First-principles data

Task: estimate the DFT (PBE) result for Ga7Te10 (R32) (+1% biaxial strain in the (0001) plane).
Answer: strain perpendicular to the (0001) plane -0.317 %

Q: What does PET-OMat-S (machine-learned potential) give for Ag3Cu3N2 (P-4m2, tetragonal) (+0.75% [110] uniaxial strain)?
A: The mean atomic volume is 17.0 Å³/atom.

Task: estimate the HSE03 result for a 2D form of PtSSe (remark: doubtful).
Answer: electron affinity 4.72 eV

Task: estimate the LDA (VWN) result for a sheet of InSe (+2% uniaxial strain along a shortest lattice vector).
Answer: CBM effective mass 0.31 m₀

Q: What does DFT (LDA) give for MnCo (P-6m2)?
A: The average DOS within approximately ±0.2 eV of the Fermi level is 1.247 states/eV per atom and the Fermi velocity averaged over the Fermi surface is 3.288 10⁵ m/s.

Task: estimate the DFT (PBEsol) result for a 2D form of ordered NbSe1.5S0.5 (biaxial in-plane strain ε = +2.25%).
Answer: WF 5.77 eV

Task: estimate the GW (G0W0@PBEsol) result for ordered Ge0.5Si0.5O2 (Cmmm, orthorhombic) (lattice fixed to that of HfSiO4).
Answer: computed energy band gap 2.37 eV

Q: What does SevenNet-l3i5 (machine-learned potential) give for HgZn3S3Te (Cm)?
A: The mean atomic volume is 24.0 Å³/atom.

Q: What does PET-OMat-S (machine-learned potential) give for rock-salt hafnium(III) nitride?
A: The ω_max(Γ) of the simulation cell is 474.1 cm⁻¹.

Q: What does WC give for Ti2CoAl3 (P4mm) (at 5 GPa)?
A: The mean atomic volume is 14.1 Å³/atom.

Q: What does PBE+D3(BJ) give for Ti5AlI2 (I4/mmm, tetragonal) (under uniaxial strain of -3% in the [001] direction, other dimensions fixed) (remark: doubtful: the average over energy may be far from the value at the Fermi level itself, and can even change the other way)?
A: The average DOS within approximately ±0.2 eV of the Fermi level is 1.009 states/eV per atom.

Q: What does DFT (r2SCAN) give for Li3OCl (lithium oxide chloride) (Pm-3m, cubic) (+2.25% isotropic strain within the (111) plane)?
A: The ΔE vs. the undeformed cell is 4.582 meV atom⁻¹ and the mean in-plane stress σ∥ (positive = tensile) is 2.817 GPa.

Q: What does DFT (r2SCAN) give for ordered W0.5Mo0.5N (P3m1, trigonal) (P3m1-type order, 6% pairs of dissimilar atoms)?
A: The unit-cell parameter a is 2.848 Å, the lattice parameter c is 23.02 Å, the crystallographic density Dx is 12.64 g/cm3 and the ⟨dNN⟩ is 2.159 Å.

Q: What does DFT (PBEsol) give for MgCo6Sn6 (P6/mmm, hexagonal)?
A: The heat of formation is -0.13 eV per atom.

Q: What does DFT (PBEsol) give for ordered Ga0.5Al0.5Sb (R3m, rhombohedral) (pressurized to 3 GPa)?
A: The mean atomic volume is 27.6 Å³/atom.

Task: estimate the DFT (PBE) result for MnNbO4 (I-4m2, tetragonal).
Answer: average DOS within approximately ±0.2 eV of the Fermi level 0.252 states/eV per atom, DOS spin polarization near EF 81.56 % and largest local spin magnetic moment μ_spin 3.644 Bohr magnetons

Task: estimate the DFT (LDA) result for GaAlNP (P3m1, trigonal) (under uniaxial strain of +3% in the [0001] direction, other dimensions fixed).
Answer: ΔE vs. the undeformed cell 10.39 meV atom⁻¹ and axial stress under uniaxial loading (tensile positive) 7.426 GPa

Q: What does DFT (PBE) give for HfSi2O6 (C222) (+2% uniaxial strain along [010])?
A: The maximum first-shell Hf–neighbour separation r_max is 1.951 Å and the mean transverse strain ε_trans is -0.686 %.

Q: What does GW (G0W0@PBE) give for cubic SrTiO3 (Pm-3m) (on the lattice of CaTiO3)?
A: The computed energy band gap is 3.33 eV.
Experimentally, unstrained SrTiO3 (perovskite, Pm-3m) has a band gap of 3.25 eV (indirect).

Task: estimate the GFN1-xTB (tight binding) result for ordered AlP0.5As0.5 (P-4m2, tetragonal).
Answer: elastic stiffness c44 44.09 GPa, Poisson's ratio (Voigt–Reuss–Hill average) 0.291, Vickers hardness (empirical model) 5.051 GPa, longitudinal wave velocity of the polycrystalline aggregate 6.060 km/s, polycrystalline shear wave velocity 3.288 km/s and Debye characteristic temperature from elastic data 393.1 K

Q: What does PET-OMat-S (machine-learned potential) give for Mn6Co2CN (P4/mmm, tetragonal)?
A: The heat of formation is -0.08 eV per atom.

Task: estimate the PET-OMat-S (machine-learned potential) result for MgCd2CuS4 (P3m1) (remark: without LO-TO splitting).
Answer: highest-frequency Γ mode without LO–TO splitting 342 cm⁻¹

Q: What does DFT (PBEsol) give for SnCdS2 (R-3m, rhombohedral) (lattice fixed to that of PbCdS2)?
A: The lowest Γ-point phonon frequency excluding acoustic modes (imaginary reported as negative) is 59.70 cm⁻¹.

Q: What does DFT (r2SCAN) give for AlSb (aluminium antimonide) (I-4m2, tetragonal)?
A: The mean atomic volume is 23.3 Å³/atom.
Measurements on AlSb (F-43m) find a volume of 28.86 Å³/atom (diffraction).

Task: estimate the PBE0@PBE result for wurtzite MgTe (P63mc).
Answer: computed minimum direct energy gap 3.967 eV
In the lab, MgTe (P63mc) shows a band gap of 3.49 eV (β, wurtzite, direct).

Task: estimate the PET-MAD-S 1.6+D3(BJ) (machine-learned potential) result for TaN (I41md).
Answer: bulk modulus 281 GPa
As measured, TaN (phase not stated) has a bulk modulus of 288 GPa.

Task: estimate the PET-OMAD-S (machine-learned potential) result for Ti2ZnN2 (P4mm, tetragonal).
Answer: mean atomic volume 14.5 Å³/atom

Q: What does CHGNet 0.3.0 (machine-learned potential) give for L12 FePt3 (Pm-3m) (remark: not the ground state; without LO-TO splitting)?
A: The highest-frequency Γ mode without LO–TO splitting is 148 cm⁻¹.

Task: estimate the DFT (LDA) result for HgSe (mercury(II) selenide) (P3_221, trigonal) (remark: doubtful: it relaxed to a cell whose proportions differ from the given one's by over 8%).
Answer: computed minimum direct energy gap 0.466 eV
Experiment gives HgSe (F-43m) a band gap of 0.0 eV (zero-gap material).

Q: What does SevenNet-l3i5 (machine-learned potential) give for ordered InP0.25As0.75 (Cmmm, orthorhombic)?
A: The heat of formation is -0.05 eV per atom.

Q: What does CHGNet 0.3.0 (machine-learned potential) give for ordered Ga0.5Al0.5N (P3m1, trigonal) (-0.8% isotropic strain within the (11-20) plane)?
A: The ΔE vs. the undeformed cell is 1.233 meV atom⁻¹ and the mean in-plane stress σ∥ (positive = tensile) is -2.091 GPa.

Task: estimate the PBE+U result for KNaNiF4 (I4mm, tetragonal).
Answer: magnetic moment per atom 0.29 Bohr magnetons per atom